DFT results

Within vdW-DF, Li4MgHg2Ge (R3m, no. 160) is found to have a DOS near E_F (about ±0.2 eV) of 0.236 states/eV per atom.
The (100) facet of TaWN2 (Imm2, no. 44) (7.2 Å thick film) was studied in DFT (PBEsol), where its work function equals 4.58 eV.
Within PET-OMat-S+D3(BJ) (machine-learned potential), a neutral Y vacancy (V_Y) in ordered Y3Al0.5Ga0.5C (Fm-3m, no. 225) (30-atom cell, chemical potentials of the pure elements) is found to have a formation energy of 3.97 eV.
Within hybrid DFT (HSE06), MnBi2Te4 (R-3m) is found to have a computed band gap E_g of 0.73 eV. As measured, it has a band gap of 0.17 eV (single crystal, 30 K, infrared interband onset).